Simulation summary

MgRb2I4 in I4/mmm, No. 139, start: r²SCAN by GW (G0W0@r²SCAN) → calculated band gap 5.09 eV
ReNa2Br6(0001) in P-31m, No. 162 by r²SCAN+rVV10 → ionization energy 6.81 eV
W2Li2O7 in P-1, No. 2 by DFT-r2SCAN → formation energy -2.38 eV/atom
AgYTe2 in P-421m, No. 113 by r²SCAN+rVV10 → energy of the cheapest swap of two unlike atoms 1.00 eV
InGa2As3 in Cc by r²SCAN+rVV10 → density 5.46 g/cm³, energy above competing phases 11 meV/atom, cohesive energy 3.38 eV/atom
enargite-type Cu3PSe4 by DD-r²SCANH with spin-orbit coupling → calculated band gap 0.77 eV; vs measured: band gap 1.35 eV (optical band gap)
La4Bi2Te in I4/mmm by r²SCAN+rVV10 → shear modulus 30 GPa, Young's modulus 77 GPa
In2Ag2Se3S in C2, No. 5, Mg_Ag by a hydrogen-like model (on r²SCAN+rVV10's band mass) (remark: a hydrogen-like estimate) → defect's donor level, below the conduction-band bottom 0.01 eV, defect's deepest level, from the nearer band edge 0.01 eV
CaSr8Ba7O16(10-11) in R-3m, No. 166 by DFT-r2SCAN → surface energy 0.77 J/m2
BiNiZr(100) in F-43m, No. 216, no spin by r²SCAN+rVV10 → surface energy 1.26 J/m2
α-PbO2-type SnO2 by DFT-HSE06 → calculated least direct gap 3.13 eV, calculated band gap with spin-orbit coupling 3.14 eV; vs measured: SnO2 (Pbcn): band gap 3.74 eV (film, optical transmission)
HfMnSi2 in Pbam by DFT-r2SCAN → volume 14.4 Å³/atom
Cu4TiS4 in I-42m by DFT-HSE06 → formation energy -0.76 eV/atom
monoclinic GeAs by the study of doping limits (r²SCAN+rVV10, against HSE06's band edges) → n-type doping limit below the conduction-band bottom 0.04 eV, p-type doping limit above the valence-band top -0.53 eV
LaS3 in Cmcm by r²SCAN+D4 → bulk modulus 51 GPa
In32C in Pm-3m, No. 221, no spin by DFT-r2SCAN → density 7.23 g/cm³, cohesive energy 2.46 eV/atom, states at Fermi level 0.432 per eV per atom
Pd5MnS(001) in P4/mmm, No. 123 by DFT-r2SCAN → surface energy 0.83 J/m2
Th2Ge(211) in I4/mcm, No. 140 by r²SCAN+rVV10 → work function 3.54 eV
Ga2Ni3Nb3(100) in Cmcm, No. 63, no spin by DFT-r2SCAN → surface energy 2.27 J/m2
PbO in Pmn21, No. 31 by r²SCAN+rVV10 → bulk modulus 27 GPa; vs measured: PbO (massicot, Pbcm): bulk modulus 23 GPa (isothermal)
Mn15Ca8LiSb16 in Cm, No. 8 by r²SCAN+rVV10 → largest atomic moment 4.25 μB, magnetisation 0.05 T, size of the spin polarisation at Fermi level 6 %, lead of parallel spins over the best other order -212 meV per magnetic atom
Bi2Zr(130) in Pnnm, No. 58 by DFT-r2SCAN → work function 4.14 eV
Zr2YN3(01-13) in P-3m1, No. 164 by r²SCAN+rVV10 → work function 2.54 eV
AgPt4Fe3 in P4/mmm, No. 123 by DFT-r2SCAN → shear modulus 75 GPa, Young's modulus 200 GPa